DFT results

## SiCO4 (P4/nbm)
DFT (PBE) results
ΔH_f: -0.90 eV per atom

## monoclinic SnZn₂GeN₄ (No. 7), +2% uniaxial strain parallel to [100]
DFT (PBEsol) results
length of lattice vector a: 5.441 Å
unit-cell parameter b: 6.551 Å
c-axis lattice parameter: 5.606 Å
crystal density: 6.284 g/cm3
mean nearest-neighbour distance: 1.953 Å
shortest center-to-vertex distance in the Ge coordination polyhedron: 1.876 Å

## Li4Fe3NiO8 (R-3m), -2.4% biaxial strain in the (0001) plane
DFT (PBEsol) results
remark: doubtful
maximum local spin moment: 1.123 μ_B
strain-induced change in total energy: 10.37 meV/atom

## TaVO5 (Cmcm), on the lattice of TaNbO5
hybrid DFT (HSE06) results
calculated E_g^dir: 1.171 eV

## monoclinic AlYSi₂O₇ (No. 5)
DFT (r2SCAN) results
m_e*: 0.50 m_e

## tetragonal HfTiO₄ (hafnium titanate) (No. 115)
HSE06+D3(BJ) results
calculated E_g^dir: 4.008 eV

## Ta2Nb2CN3 (P4/mmm), at 4 GPa
revTPSS results
DOS near E_F (about ±0.2 eV): 0.459 states/eV per atom

## orthorhombic Si₃C₂Ge (No. 36)
PET-MAD-S 1.6 (machine-learned potential) results
frequency of the lowest Γ-point optical mode (negative values denote imaginary frequencies): 123.0 cm^-1

## A15 trivanadium silicide (No. 223), -3% (111) biaxial strain
DFT (PBE) results
DOS near E_F (about ±0.2 eV): 1.320 states/eV per atom
strain-induced change in total energy: 21.43 meV/atom
average of the two in-plane principal stresses (tension taken as positive): -10.13 GPa

## tetragonal Ag₂SrSi₂ (No. 139)
DFT (r2SCAN) results
atomic volume: 20.2 A^3/atom
experiment: volume = 20.11 Å³/atom (diffraction)

## monoclinic CsH₂PO₄ (CDP) (No. 4)
DFT (PBEsol) results
shortest center-to-vertex distance in the P coordination polyhedron: 1.517 Å
distance from P to its farthest first-shell neighbor: 1.575 Å

## tetragonal SnHf₂SiO₈ (No. 119), +3% (001) biaxial strain
r2SCAN+rVV10 results
calculated E_g^dir: 4.149 eV

## PbSiCTe (R3m)
hybrid DFT (HSE06) results
calculated band gap: 0.59 eV

## c-boron monophosphide
B3LYP results
calculated band gap: 2.70 eV
experiment: band gap = 2.0 eV (adamantine, 300 K)

## rhombohedral Ni₃CuRb₂F₁₂ (No. 166)
PBE+U results
magnetization M: 0.17 Bohr magnetons per atom

## L10 NiZn (P4/mmm)
DFT (PBE) results
elastic tensor component C13: 134.1 GPa
elastic tensor component C33: 173.3 GPa
elastic tensor component C44: 103.6 GPa
unscreened plasma energy averaged over polarisation directions: 6.203 eV
intraband plasma frequency ω_p (E ∥ ab): 5.337 eV
c-axis Drude plasma frequency: 7.646 eV

## Bi₃SbTe₆, sheet, in-plane strain: +2%, biaxial
DFT (PBE) results
calculated E_g^dir: 1.102 eV

## orthorhombic Zn₂MgO₃ (No. 44), +1.2% uniaxial strain parallel to [001]
SevenNet-0 (machine-learned potential) results
strain-induced change in total energy: 0.306 meV/atom
uniaxial normal stress (compression negative): 0.676 GPa

## orthorhombic GeSi₂O₆ (No. 21)
DFT (LDA) results
length of lattice vector a: 5.082 Å
unit-cell parameter b: 8.944 Å
c-axis lattice parameter: 5.618 Å
crystal density: 2.923 g/cm3
mean nearest-neighbour distance: 1.612 Å

## TaNbP2 (P-6m2), at 8 GPa
DFT (PBE) results
remark: without LO-TO splitting
highest optical phonon frequency at Γ: 416 cm^-1

## FeCo (R-3m)
DFT (PBEsol) results
DOS near E_F (about ±0.2 eV): 1.356 states/eV per atom
average electron speed at the Fermi level: 2.676 10⁵ m/s
spin polarization near E_F: -19.28 %
maximum local spin moment: 2.237 μ_B
unscreened plasma energy averaged over polarisation directions: 6.029 eV
intraband plasma frequency ω_p (E ∥ ab): 6.178 eV
experiment: FeCo (Pm-3m): ordered moment = 2.9 μB (for Fe, ordered alloy, neutron diffraction and magnetometer)

## HfTiSbP (P-6m2), P3m1 order with 5% unlike pairs
DFT (PBE) results
ΔH_f: -0.95 eV per atom

## VWO4 (Cmmm), at 5 GPa
DFT (LDA) results
remark: doubtful
atomic volume: 9.9 A^3/atom

## rhombohedral PbTiO₃ (lead titanium oxide) (No. 160)
DFT (r2SCAN) results
calculated band gap: 2.53 eV